DFT results

Crystal, Space group, Case, Method, Remark, Result, measured
BaH2I2O7, C2/c, "S substituting for O (site 4 of 4), 1 in 14", PBEsol, -, a-axis length 13.68 angstrom; unit-cell parameter b 8.167 angstrom; lattice parameter c 9.261 angstrom; average distance from the dopant site to its nearest neighbor 2.290 angstrom; per-atom volume change ΔV/V0 7.343 %, -
monoclinic Ba2InMg6, "C2/m, No. 12", -, r2SCAN, -, a-axis length 10.72 angstrom; unit-cell parameter b 6.919 angstrom; lattice parameter c 7.429 angstrom; density 3.249 g cm⁻³; average nearest-neighbor distance 3.097 angstrom; angle β between the conventional lattice vectors a and c 96.77 °, -
La2Zn6Ge3, P-62m, -, r2SCAN, -, a-axis length 7.677 angstrom; lattice parameter c 4.133 angstrom, "a = 7.709, c = 4.15 Å (X-ray powder diffraction)"
monoclinic As4Ca5P4, "C2/m, No. 12", -, HSE06, -, a-axis length 7.050 angstrom; unit-cell parameter b 12.20 angstrom; lattice parameter c 7.638 angstrom; density 3.325 g cm⁻³; average nearest-neighbor distance 2.503 angstrom; angle β between the conventional lattice vectors a and c 108.4 °, -
orthorhombic Br2Hg5O4, "Ibam, No. 72", "Al incorporated on the Hg sublattice (site 1 of 3), 1 in 20", r2SCAN, -, "a-axis length 6.168 angstrom; unit-cell parameter b 12.02 angstrom; lattice parameter c 11.78 angstrom; doped-site bond distance d_avg, averaged over the 4 nearest neighbours 1.798 angstrom; per-atom volume change ΔV/V0 -0.743 %", -
monoclinic C5OZr6, "C2/m, No. 12", "N incorporated on the C sublattice (site 1 of 3), 1 in 20", r2SCAN, -, "a-axis length 5.741 angstrom; unit-cell parameter b 9.951 angstrom; lattice parameter c 5.742 angstrom; doped-site bond distance d_avg, averaged over the 6 nearest neighbours 2.341 angstrom; per-atom volume change ΔV/V0 -0.314 %", -
MoN, P63/mmc, "O substituting for N, 6.25% O", r2SCAN, -, "a-axis length 2.849 angstrom; lattice parameter c 11.45 angstrom; doped-site bond distance d_avg, averaged over the 6 nearest neighbours 2.232 angstrom; per-atom volume change ΔV/V0 0.320 %", -
orthorhombic Sb3Sc4Te, "Cmmm, No. 65", "Hf incorporated on the Sc sublattice (next to 5 Sb and 1 Te), 1 in 16", r2SCAN, -, "a-axis length 8.308 angstrom; unit-cell parameter b 11.76 angstrom; lattice parameter c 4.154 angstrom; doped-site bond distance d_avg, averaged over the 6 nearest neighbours 2.923 angstrom; per-atom volume change ΔV/V0 -0.337 %", -
trigonal BaO8S2Sr, "P-3m1, No. 164", -, r2SCAN, -, a-axis length 5.411 angstrom; lattice parameter c 8.032 angstrom, -
trigonal As2Ge2Te5, "P-3m1, No. 164", "Pd incorporated on the Ge sublattice, 1 in 8", r2SCAN+rVV10, -, "a-axis length 4.079 angstrom; lattice parameter c 16.64 angstrom; doped-site bond distance d_avg, averaged over the 6 nearest neighbours 2.821 angstrom; per-atom volume change ΔV/V0 -2.839 %", -
L12 MnPt3, -, "Ir incorporated on the Pt sublattice, 1 in 24", r2SCAN, -, "a-axis length 3.905 angstrom; doped-site bond distance d_avg, averaged over the 12 nearest neighbours 2.745 angstrom; per-atom volume change ΔV/V0 -0.258 %", -
cubic Ca3MgSr, "Pm-3m, No. 221", "Li incorporated on the Mg sublattice, 1 in 6", r2SCAN, -, "a-axis length 8.519 angstrom; doped-site bond distance d_avg, averaged over the 8 nearest neighbours 3.542 angstrom; per-atom volume change ΔV/V0 0.093 %", -
hexagonal Fe3Ge2La, "P63/mmc, No. 194", -, r2SCAN, -, a-axis length 4.062 angstrom; lattice parameter c 14.52 angstrom, -
orthorhombic silver thioarsenate, "Pmn21, No. 31", "Ge incorporated on the Ag sublattice (site 1 of 2), 1 in 12", r2SCAN, -, "a-axis length 8.058 angstrom; unit-cell parameter b 6.777 angstrom; lattice parameter c 6.590 angstrom; doped-site bond distance d_avg, averaged over the 4 nearest neighbours 2.499 angstrom; per-atom volume change ΔV/V0 -0.643 %", -
tetragonal BaC2Fe2, "I4/mmm, No. 139", "Al incorporated on the Fe sublattice, 1 in 10", r2SCAN, -, "a-axis length 3.466 angstrom; lattice parameter c 11.52 angstrom; doped-site bond distance d_avg, averaged over the 4 nearest neighbours 2.041 angstrom; per-atom volume change ΔV/V0 0.344 %", -
tetragonal Ag5F8In, "I-4, No. 82", -, r2SCAN, -, a-axis length 7.123 angstrom; lattice parameter c 7.276 angstrom, -
CaI3Tl, -, two-dimensional (2D) nanosheet, HSE06, -, a-axis length 4.593 angstrom; unit-cell parameter b 12.91 angstrom; separation of the outermost nuclei along the surface normal 4.415 angstrom, -
triclinic Ga5Rh3, "P-1, No. 2", "Pb incorporated on the Ga sublattice (site 3 of 5), 1 in 20", r2SCAN, -, "a-axis length 5.029 angstrom; unit-cell parameter b 6.682 angstrom; lattice parameter c 7.934 angstrom; doped-site bond distance d_avg, averaged over the 8 nearest neighbours 2.778 angstrom; per-atom volume change ΔV/V0 2.241 %", -
cubic Cr3W, "Fm-3m, No. 225", -, PBEsol, -, a-axis length 5.827 angstrom; density 11.41 g cm⁻³; average nearest-neighbor distance 2.523 angstrom; minimum interatomic distance 2.523 angstrom, -
orthorhombic Ge2LaLi, "Pnma, No. 62", -, r2SCAN, -, a-axis length 7.908 angstrom; unit-cell parameter b 4.014 angstrom; lattice parameter c 10.91 angstrom, "a = 7.84 Å (single crystal, 200 K, single-crystal X-ray diffraction, on the paper's own axes)"
monoclinic B2Ba2ClO6Y, "P21/m, No. 11", "Sr incorporated on the Y sublattice, 1 in 4", r2SCAN, -, "a-axis length 6.485 angstrom; unit-cell parameter b 5.335 angstrom; lattice parameter c 11.43 angstrom; doped-site bond distance d_avg, averaged over the 7 nearest neighbours 2.495 angstrom; per-atom volume change ΔV/V0 2.407 %", -
rhombohedral PdPt2RhSc4, "R-3m, No. 166", -, r2SCAN, -, a-axis length 4.620 angstrom; lattice parameter c 22.64 angstrom, -
tetragonal KNa2NiO2, "I4/mmm, No. 139", "Fe incorporated on the Ni sublattice, 1 in 5", r2SCAN, "doubtful: the cells may be in different spin or electronic states, so their differences needn't come from the stated change", "a-axis length 4.639 angstrom; lattice parameter c 9.092 angstrom; doped-site bond distance d_avg, averaged over the 2 nearest neighbours 1.772 angstrom; per-atom volume change ΔV/V0 1.202 %", -
trigonal Mo2S3Te5W2, "P3m1, No. 156", "Nb incorporated on the W sublattice (next to 6 Te), 25% Nb", r2SCAN+rVV10, -, "a-axis length 3.398 angstrom; lattice parameter c 27.21 angstrom; doped-site bond distance d_avg, averaged over the 6 nearest neighbours 2.787 angstrom; per-atom volume change ΔV/V0 0.596 %", -
Ca3Zr3Te3S2O16, P1, middle pair, HSE06, -, a-axis length 7.411 angstrom; unit-cell parameter b 7.257 angstrom; lattice parameter c 8.132 angstrom; minimum S–S separation 3.422 angstrom, -
triclinic Bi3S2Sb3Te7, "P1, No. 1", "I incorporated on the Te sublattice (site 1 of 7), 1 in 14", rVV10, -, "a-axis length 4.455 angstrom; unit-cell parameter b 10.41 angstrom; lattice parameter c 11.39 angstrom; doped-site bond distance d_avg, averaged over the 6 nearest neighbours 3.416 angstrom; per-atom volume change ΔV/V0 1.598 %", -
monoclinic AlAs3In4N2, "Cm, No. 8", "Si incorporated on the In sublattice (next to 4 As), 1 in 12", r2SCAN, -, "a-axis length 6.774 angstrom; unit-cell parameter b 3.911 angstrom; lattice parameter c 16.27 angstrom; doped-site bond distance d_avg, averaged over the 4 nearest neighbours 2.341 angstrom; per-atom volume change ΔV/V0 -1.617 %", -
rhombohedral AlBa2Mg3, "R-3m, No. 166", "Pb incorporated on the Al sublattice, 1 in 4", r2SCAN, -, "a-axis length 6.420 angstrom; lattice parameter c 16.04 angstrom; doped-site bond distance d_avg, averaged over the 6 nearest neighbours 3.344 angstrom; per-atom volume change ΔV/V0 1.037 %", -
RuNi4, Immm, -, PBEsol, -, a-axis length 2.511 angstrom; unit-cell parameter b 3.534 angstrom; lattice parameter c 12.38 angstrom; density 10.15 g cm⁻³; average nearest-neighbor distance 2.449 angstrom; minimum interatomic distance 2.440 angstrom, -
orthorhombic Ge4IrRh, "Fddd, No. 70", "In incorporated on the Ge sublattice, 1 in 16", PBEsol, -, "a-axis length 8.300 angstrom; unit-cell parameter b 8.377 angstrom; lattice parameter c 11.89 angstrom; doped-site bond distance d_avg, averaged over the 4 nearest neighbours 2.691 angstrom; per-atom volume change ΔV/V0 1.334 %", -
Sc3Rh2In3, P-62m, "Sn substituting for In, 1 in 9", r2SCAN, -, "a-axis length 7.445 angstrom; lattice parameter c 3.288 angstrom; doped-site bond distance d_avg, averaged over the 12 nearest neighbours 3.102 angstrom; per-atom volume change ΔV/V0 0.049 %", -
monoclinic lanthanum tantalate, -, "W incorporated on the Ta sublattice, 1 in 4", r2SCAN, -, "a-axis length 7.678 angstrom; unit-cell parameter b 5.554 angstrom; lattice parameter c 7.833 angstrom; doped-site bond distance d_avg, averaged over the 6 nearest neighbours 1.982 angstrom; per-atom volume change ΔV/V0 -0.272 %", -